Calculated properties

Calculations on PdRu4Si (P-6m2) with WC yield a net moment of 0.26 μB/atom.

With DFT-PBEsol, we obtain for ilmenite NaBiO3 (R-3) a volume of 14.5 Å³/atom. Experiment gives it a volume of 14.30 Å³/atom (diffraction).

Calculations on SiGe (P-6m2) (-1.5% biaxial strain in the (10-10) plane) with DFT (LDA) yield a lowest optical phonon at the zone centre (negative if imaginary) of 65.25 cm⁻¹.

With DFT-PBE, we obtain for Nb2PAsS6 (Cm) a density of states within about 0.2 eV of the Fermi level of 0.400 states/eV per atom.

With DFT-PBEsol, we obtain for CdHg4S5 (I-4m2) an energy of formation of -0.31 eV/atom.

With SevenNet-0 (machine-learned potential), we obtain for Co3RuSi8 (R-3m) (+2.4% biaxial (0001) strain at constant perpendicular cell length) an energy relative to the unstrained cell of 14.29 meV/atom and a mean in-plane stress, positive in tension of 6.716 GPa.

Calculations on HgO (P3221) (uniaxial strain ∥ [1-100]: +1.5%) with PBE+D3(BJ) (remark: without LO-TO splitting) yield a top optical phonon of 552 cm-1.

Calculations on CrO4Re (C2/m) with PBE+U yield an energy of formation of -2.14 eV/atom.

Calculations on BaCaFeH6 (F-43m) with DFT-PBEsol (remark: without LO-TO splitting) yield a top optical phonon of 1660 cm-1.

Calculations on Ni2Ge3 (P-3m1) with DFT-r2SCAN (remark: doubtful: it includes the strain energy of another functional's geometry) yield an energy of formation of 0.02 eV/atom.

Calculations on AlCu6Ge (Pmm2) (-1% (100) biaxial strain) with DFT-PBEsol yield a density of states within about 0.2 eV of the Fermi level of 0.275 states/eV per atom, an energy relative to the unstrained cell of 2.059 meV/atom and a mean in-plane stress, positive in tension of -2.895 GPa.

With DFT-PBEsol, we obtain for Mg2InGa3O8 (R-3m) (+0.8% biaxial strain in the (0001) plane) a lattice constant a of 6.024 Å, a lattice constant c of 14.92 Å, a density of 5.319 g/cm³, a mean distance to the nearest neighbour of 2.013 Å, a shortest distance from Ga to its first shell of neighbours of 2.009 Å and a longest distance from Ga to its first shell of neighbours of 2.058 Å.